{"formula": "Fe2Si3", "sg": "P-4c2, No. 116", "case": "(001) biaxial strain, ε = +1.5%", "xc": "DFT-PBEsol", "strain normal to the (001) plane [%]": -1.061}
{"formula": "TiTa2NbCo8", "sg": "R3m, No. 160", "case": "uniaxially strained by -1.6% along [0001]", "xc": "DFT-PBEsol", "mean transverse strain [%]": 0.411}
{"formula": "ordered Sn0.25Ge0.75O2", "sg": "P2, No. 3", "case": "uniaxially strained by -1% along [001]", "xc": "optB88-vdW", "volume [Å³ per atom]": 10.2}
{"formula": "ThCo2", "sg": "P6/mmm, No. 191", "xc": "rVV10", "volume [Å³ per atom]": 18.3}
{"formula": "Mn6AuGaC2", "sg": "P4/mmm, No. 123", "xc": "MACE-MPA-0 (machine-learned potential)", "volume [Å³ per atom]": 12.0}
{"formula": "rutile niobium(IV) oxide", "sg": "P4_2/mnm, No. 136", "xc": "DFT-PBE", "volume [Å³ per atom]": 12.0, "measured": "NbO2 (I41/a): volume 11.69 Å³/atom (diffraction)"}
{"formula": "La2TiMnO6", "sg": "P4/mmm", "xc": "CHGNet 0.3.0 (machine-learned potential)", "remark": "without LO-TO splitting", "highest zone-center phonon [cm⁻¹]": 700}
{"formula": "wurtzite magnesium monoxide", "xc": "DFT-PBE", "energy relative to the rocksalt structure [meV/atom]": 71.99}
{"formula": "V3Pb", "sg": "P6_3/mmc, No. 194", "case": "in the V3Sn lattice", "xc": "DFT (LDA)", "calculated band gap [eV]": 0.00, "measured": "unstrained V3Pb (A15, Pm-3n): band gap 0 eV (a metal, no gap)"}
{"formula": "CaMgAsI", "sg": "Pmm2, No. 25", "xc": "DFT-PBEsol", "volume [Å³ per atom]": 35.8}
{"formula": "wurtzite magnesium telluride", "case": "+4.5% biaxial strain in (10-10), no Poisson relaxation", "xc": "DFT-PBEsol", "mean distance to the nearest neighbour [Å]": 2.850, "shortest distance from Te to its first shell of neighbours [Å]": 2.850, "longest distance from Te to its first shell of neighbours [Å]": 2.893}
{"formula": "Pb2TiZrO6", "sg": "P4/mmm, No. 123", "xc": "DFT-PBEsol", "formation energy [eV per atom]": -2.45}
{"formula": "L10 NiFe", "case": "sheared by +5.4% between the [110] and [001] axes", "xc": "DFT (LDA)", "density of states within about 0.2 eV of the Fermi level [states/eV per atom]": 0.610, "mean Fermi velocity [10⁵ m/s]": 4.777, "spin polarisation near the Fermi level [%]": -38.48, "largest spin moment on one atom [μB]": 2.638, "energy relative to the unstrained cell [meV/atom]": 14.79, "shear stress [GPa]": 8.230, "measured": "unstrained Fe0.5Ni0.5 (alloy, Fm-3m): ordered moment 2.54 μB (single crystal, for Fe, 300 K, disordered, neutron scattering)"}
{"formula": "antiperovskite Mn3GaC", "xc": "PW91", "magnetic moment [μB per atom]": 0.77, "measured": "saturation moment per atom 0.6622 μB (powder, in a saturating field, 4.2 K, high-field magnetisation)"}
{"formula": "Ga8PAs6Sb", "sg": "Pmm2, No. 25", "xc": "DFT-PBEsol", "hole mass (harmonic mean over directions) [m_e]": 0.062}
{"formula": "titanium(II) fluoride", "sg": "Fm-3m, No. 225", "xc": "DFT-r2SCAN", "density [g/cm³]": 4.191, "mean distance to the nearest neighbour [Å]": 2.227, "lattice constant a [Å]": 5.143, "mean distance from the F site to its 4 nearest neighbours [Å]": 2.227, "measured": "a = 5.156 Å (fluorite); TiF2 (phase not stated): density 3.7 g/cm³"}
{"formula": "GaAl2PAs2", "sg": "I-4m2, No. 119", "xc": "PBE+D3(BJ)", "lowest optical phonon at the zone centre (negative if imaginary) [cm⁻¹]": 78.46}
{"formula": "Ni5Au3", "sg": "I4/mmm, No. 139", "case": "(110) biaxial strain, ε = -1%", "xc": "DFT-PBE", "magnetic moment [μB per atom]": 0.28}
{"formula": "Lu3In2N5", "sg": "C2/m, No. 12", "xc": "SevenNet-l3i5 (machine-learned potential)", "formation energy [eV per atom]": -1.06}
{"formula": "InAl2As3", "sg": "C222, No. 21", "case": "uniaxially strained by +1.6% along [010]", "xc": "DFT-PBEsol", "energy relative to the unstrained cell [meV/atom]": 1.205, "uniaxial stress, positive in tension [GPa]": 1.039}
{"formula": "51R-SiC", "sg": "R3m", "case": "+1.5% uniaxial strain along [0001], other dimensions held", "xc": "DFT-r2SCAN", "mean distance to the nearest neighbour [Å]": 1.890, "shortest distance from C to its first shell of neighbours [Å]": 1.889, "longest distance from C to its first shell of neighbours [Å]": 1.916}
{"formula": "AlN", "sg": "Fm-3m", "xc": "DFT-PBE", "energy relative to the zinc blende structure [meV/atom]": 140.1}
{"formula": "Cr3Se4", "case": "2D sheet, uniaxially strained by +2% along a shortest lattice vector", "xc": "DFT (LDA)", "magnetic moment [μB per atom]": 1.43}
{"formula": "Co2Ni3Cu2", "sg": "Cm, No. 8", "case": "uniaxially strained by -1.6% along [001]", "xc": "PET-OMat-S (machine-learned potential)", "energy relative to the unstrained cell [meV/atom]": 1.319, "uniaxial stress, positive in tension [GPa]": -2.329}
{"formula": "Fe2CoNi", "sg": "I-4m2, No. 119", "xc": "PET-OMat-S (machine-learned potential)", "bulk modulus [GPa]": 163}
{"formula": "Ag3Cu3Sn2", "sg": "Pm", "case": "+1% uniaxial strain along [100]", "xc": "DFT-PBEsol", "remark": "doubtful: the k-mesh, or the interpolation on it, may be too coarse", "density of states within about 0.2 eV of the Fermi level [states/eV per atom]": 0.257}
{"formula": "TiSnS4", "sg": "P-4m2", "xc": "DFT-PBEsol", "calculated band gap [eV]": 0.00}
{"formula": "TiMoCoAl", "sg": "Pmmm, No. 47", "case": "(010) biaxial strain, ε = -1.5%", "xc": "WC", "volume [Å³ per atom]": 13.5}
{"formula": "cubic perovskite KNiF3", "sg": "Pm-3m", "xc": "DFT-PBE", "electron effective mass [electron masses]": 2.26}
{"formula": "KNi2Se2", "sg": "I4/mmm, No. 139", "case": "(001) biaxial strain, ε = +2%", "xc": "DFT-PBEsol", "lowest optical phonon at the zone centre (negative if imaginary) [cm⁻¹]": 28.89}
{"formula": "WMo3S2Se6", "sg": "Cm, No. 8", "case": "(100) biaxial strain, ε = -4.5%", "xc": "PBE+D3(BJ)", "volume [Å³ per atom]": 17.8}
{"formula": "ordered In0.5Ga0.5Se", "case": "2D sheet", "xc": "DFT-PBE", "remark": "doubtful", "electron affinity [eV]": 4.41}